DFT-PBEsol gives intermetallic La3Co2 (space group #148) (on the lattice of La3Ir2) a D(E) averaged from about 0.4 eV below to about 0.4 eV above EF of 1.090 states/eV per atom. DFT-PBEsol predicts that ordered Sn0.2Ge0.2Si0.6 (space group #160) (+2% biaxial strain in the (0001) plane) has a D(E) averaged from about 0.2 eV below to about 0.2 eV above EF of 0.059 states/eV per atom, an E(ε) − E(0) of 8.660 meV per atom and a half-trace of the in-plane stress tensor (compression negative) of 3.013 GPa. DFT-PBE predicts that the barium iron copper arsenide BaFeCu9As4 (space group #12) has a max. atomic spin moment ms of 2.460 Bohr magnetons. DFT-PBE gives Mg3CTe (space group #221) (-1.6% biaxial strain in the (001) plane) an E(ε) − E(0) of 4.481 meV per atom and a half-trace of the in-plane stress tensor (compression negative) of -2.317 GPa. r2SCAN+D3(BJ) gives CuPt-ordered InGaSb2 (space group R3m) (remark: doubtful) a Voigt–Reuss–Hill shear modulus of 26.55 GPa, a Young's modulus (Voigt–Reuss–Hill average) of 67.53 GPa, a Poisson's ratio (Voigt–Reuss–Hill average) of 0.272, an estimated Vickers hardness (empirical correlation) of 4.010 GPa, an isotropic aggregate VP of 3.875 km s⁻¹ and a shear sound speed (polycrystalline) of 2.170 km s⁻¹. r2SCAN+rVV10 gives Pb2Zr2N3F3 (space group Pmmm) (at 5 GPa) a volume per atom of 14.4 Å3/atom. DFT-r2SCAN gives Sc4Mn7Al (space group P-3m1) (-2% uniaxial strain along [11-20]) a cell parameter a of 4.870 Å, a c-axis lattice parameter of 8.305 Å, a density of 5.845 g/cm³, an average distance from each atom to its closest neighbor of 2.526 Å, a smallest first-neighbour distance of manganese of 2.311 Å and a d_max from Mn to its first coordination shell of 3.042 Å. DFT-PBE gives intermetallic Co3Sn2 (space group #166) (+4.5% biaxial strain in the (0001) plane) a D(E) averaged from about 0.2 eV below to about 0.2 eV above EF of 1.309 states/eV per atom, a spin polarisation of the electronic states near the Fermi level of -44.99 % and a max. atomic spin moment ms of 0.781 Bohr magnetons. DFT-PBEsol predicts that the gallium scandium nitride GaSc5N6 (space group #187) (-1.5% uniaxial strain along [0001]) has a calculated energy gap of 0.91 eV. PBE+D3(BJ) predicts that aluminum trichloride (AlCl3) (space group #221) (remark: doubtful: it includes the strain energy of another functional's geometry) has a relative energy E_rel (reference: R-3c structure) of 192.4 meV per atom. DFT-PBEsol predicts that GeBi2Te4 (space group #119) has a wavenumber of the lowest-lying optical phonon at the Brillouin zone centre (negative if imaginary) of -92.02 1/cm. MACE-MPA-0 (machine-learned potential) predicts that CsGaRe2O6 (space group P4/mmm) has a c44 of 46.49 GPa. MACE-MPA-0 (machine-learned potential) predicts that the yttrium scandium aluminum nitride Y3Sc2AlN6 (space group #8) (-0.8% biaxial strain in the (100) plane) has an E(ε) − E(0) of 1.951 meV per atom and a half-trace of the in-plane stress tensor (compression negative) of -3.071 GPa. rSCAN predicts that RbCdBr3 (space group P63mc) has an enthalpy of formation of -1.52 eV atom⁻¹. Measurements on RbCdBr3 (Pnma) find a formation enthalpy of -727 kJ/mol, or -1.507 eV per atom (by solution calorimetry). rSCAN predicts that In2Al3PSb4 (space group #160) (on the lattice of In2Ga3PSb4) (remark: doubtful) has a D(E) averaged from about 0.2 eV below to about 0.2 eV above EF of 0.019 states/eV per atom. PBE+U gives a 2D slab of tungsten(IV) oxide (WO2) a conduction band minimum below the vacuum level of 4.97 eV. DFT-PBEsol predicts that the magnesium cadmium zinc oxide MgCdZn4O6 (space group #10) has a calculated lowest direct bandgap of 0.984 eV. DFT-r2SCAN predicts that Sr3LaFeO6 (space group R-3c) has a max. atomic spin moment ms of 4.040 Bohr magnetons. GLLB-SC gives the tin zirconium selenide SnZrSe4 (space group #82) (+1% biaxial strain in the (001) plane) a hole effective mass (harmonic mean over directions) of 0.946 m_e. GFN1-xTB (tight binding) predicts that WSSe (space group #6) (-3.6% biaxial strain in the (001) plane, other dimensions held) has an E(ε) − E(0) of 34.79 meV per atom and a half-trace of the in-plane stress tensor (compression negative) of -9.388 GPa. PET-OMat-S (machine-learned potential) gives D022 vanadium trialuminide a volume per atom of 14.7 Å3/atom. DFT-r2SCAN gives CuFeOS (space group #156) (on the lattice of CuFeOSe) a D(E) averaged from about 0.2 eV below to about 0.2 eV above EF of 0.548 states/eV per atom, a mean magnitude of the group velocity on the Fermi surface of 1.813 10⁵ m/s, a spin polarisation of the electronic states near the Fermi level of -48.12 % and a max. atomic spin moment ms of 3.568 Bohr magnetons. DFT-PBEsol predicts that Sr2HgB2O6 (space group #166) (-3% biaxial strain in the (0001) plane) (remark: doubtful) has a hole effective mass (harmonic mean over directions) of 1.159 m_e. DFT-PBE gives SiWO5 (space group #107) a calculated energy gap of 1.64 eV.